{"formula": "Sr5Pt4", "sg": "C2/m", "xc": "MACE-MPA-0 (machine-learned potential)", "GH [GPa]": 18.91, "Young's modulus (Voigt–Reuss–Hill average) [GPa]": 48.53, "Hill-averaged Poisson ratio": 0.284, "longitudinal sound velocity vl (polycrystalline) [km/s]": 2.890, "vt (polycrystal) [km/s]": 1.588, "Debye temperature derived from elastic moduli [K]": 169.6}
{"formula": "TiRh6Ga", "sg": "P4/mmm", "xc": "r2SCAN", "mass per unit volume [g/cm³]": 10.97, "average nearest-neighbour interatomic distance [angstrom]": 2.692, "lattice parameter along the a axis [angstrom]": 5.403, "length of lattice vector c [angstrom]": 3.812, "average Ti-site bond length (12 nearest neighbors) [angstrom]": 2.704}
{"formula": "TaTi4W5", "sg": "P4/mmm", "xc": "SevenNet-0 (machine-learned potential)", "bulk modulus K [GPa]": 214}
{"formula": "Ba2MnMoO6", "sg": "Fm-3m", "xc": "HSE06", "total magnetic moment per atom [μ_B/atom]": 0.5}
{"formula": "Mo4S6TeSe", "sg": "Pm", "xc": "LDA", "me* [mₑ]": 0.60}
{"formula": "LaPtGaN", "sg": "P4/nmm", "xc": "optB88-vdW", "density of states N(E) averaged over approximately EF ± 0.2 eV [states/eV per atom]": 0.323}
{"formula": "HfPd3Te2Se6", "sg": "P1", "xc": "r2SCAN", "ΔHf [eV/atom]": -0.6}
{"formula": "Rh3ReAs4", "sg": "Pm", "case": "under biaxial strain of +2% in the (001) plane", "xc": "r2SCAN+SOC", "density of states N(E) averaged over approximately EF ± 0.2 eV [states/eV per atom]": 0.513}
{"formula": "AuGeSb", "sg": "F-43m", "xc": "RPA@r2SCAN", "ΔHf [eV/atom]": 0.2}
{"formula": "C4Cl3CoO4Ge", "sg": "R3", "case": "on the lattice of C4Cl3CoO4Sn", "xc": "DD-RSH-CAM", "computed E_gap [eV]": 7.4}
{"formula": "Ag5Te2Se", "sg": "C2/c", "case": "under biaxial strain of +2.4% in the (001) plane", "xc": "LDA", "computed E_gap [eV]": 0.0}
{"formula": "Hf2W2C3", "sg": "C2/m", "xc": "r2SCAN", "density of states N(E) averaged over approximately EF ± 0.2 eV [states/eV per atom]": 0.380}
{"formula": "ScGa2Al4P7", "sg": "Imm2", "xc": "HSE06", "computed smallest direct gap [eV]": 2.111}
{"formula": "hexagonal ZrO", "sg": "P-62m", "case": "at 15 gigapascals", "xc": "TPSS", "density of states N(E) averaged over approximately EF ± 0.2 eV [states/eV per atom]": 0.032}
{"formula": "hexagonal WO3", "sg": "P6/mmm", "case": "+3.38% shear strain between [1-100] and [0001]", "xc": "GW (G0W0@PBEsol)", "computed E_gap [eV]": 1.3, "observed": "WO3 (hexagonal, P6/mmm): band gap 2.74 eV (nanostructure, UV-vis diffuse reflectance)"}
{"formula": "TiSiO4", "sg": "Cmmm", "xc": "QSGW", "computed E_gap [eV]": 4.0}